First-principles data

Compound	Symmetry	Case	experiment	Functional	Volume [Å³ per atom]
FeLaSi3	Fmm2	-	-	r²SCAN	17
moganite (SiO2)	C2/c	-1.5% biaxial strain in the (100) plane	unstrained SiO2 (C2/c): volume = 12.67 Å³/atom (298 K, diffraction)	r²SCAN	12
Sn2AgIn2	P-3m1	-	-	AM05	26
CdAuAgGeTe4	I-4	-	-	PBEsol	31
Na2SrBiF	P4/mmm	-	-	r²SCAN	24
Al5CoLa	P4/mmm	-	-	r²SCAN-L	18
MgRb2C2O6	R-3m	-	-	vdW-DF3-opt2	13
Cd2Sr2SiGe	P4mm	-	-	PBEsol	25
SnSSe	P63mc	-	-	rVV10	25
AuKI2	P63/mmc	-	-	r²SCAN	55
Na2GeCl4	Cmmm	-	-	r²SCAN	25
Al4Nb2La	I4/mmm	-	-	WC	19
ZrSi2	Cmcm	uniaxially strained by +1.5% along [100]	unstrained ZrSi2 (Cmcm): volume = 16.79 Å³/atom (diffraction)	MS-B86bl	17
AlLaTe2	Pm	uniaxially strained by -3.6% along [001]	-	PBEsol	28
I2Br	C2	-	-	rVV10	39
Hf2Se	P63/mmc	-	-	LAK	21